{"formula": "Hf7Ti5Sb4As2", "sg": "P-4m2", "xc": "r²SCAN", "E_f [eV/atom]": -0.68}
{"formula": "Sc₄ReRu₆As₆", "sg": "No. 229", "xc": "r²SCAN", "shear modulus G [GPa]": 108, "Young's modulus of elasticity [GPa]": 272}
{"formula": "KSi₃AsS₅", "sg": "No. 1", "xc": "r²SCAN", "cell volume per atom [Å^3/atom]": 23.4}
{"formula": "Rb₂Nb₃Tc₃Te₆", "sg": "No. 174", "xc": "r²SCAN", "computed band-gap energy [eV]": 0.64}
{"formula": "LiPd₂Al", "sg": "No. 225", "xc": "r²SCAN", "net magnetization [Bohr magnetons per atom]": 0.00}
{"formula": "ordered Te₄I₀.₅Br₀.₅", "sg": "No. 1", "xc": "r2SCAN+rVV10", "computed smallest direct gap [eV]": 0.89}
{"formula": "Li₂P₂S₆", "sg": "No. 12", "observed": "volume = 20.67 Å³/atom (diffraction)", "xc": "r²SCAN", "cell volume per atom [Å^3/atom]": 21.2}
{"formula": "HoTl", "sg": "No. 221", "xc": "GGA-PBE", "E_f [eV/atom]": -0.33}
{"formula": "NaNi2As2", "sg": "I4/mmm", "xc": "r2SCAN+rVV10", "net magnetization [Bohr magnetons per atom]": 0.00}
{"formula": "KCrSCl2", "sg": "P4/mmm", "xc": "r2SCAN+rVV10", "cell volume per atom [Å^3/atom]": 22.4}
{"formula": "WMoSi4", "sg": "P4/mmm", "xc": "r²SCAN", "cell volume per atom [Å^3/atom]": 13.4}
{"formula": "CsIn5S8", "sg": "C2/m", "xc": "r²SCAN", "crystal density [g/cm³]": 4.68, "formation energy ΔE_cp relative to the most competing phases [meV atom⁻¹]": 1, "crystal binding energy relative to isolated atoms [eV/atom]": 3.49}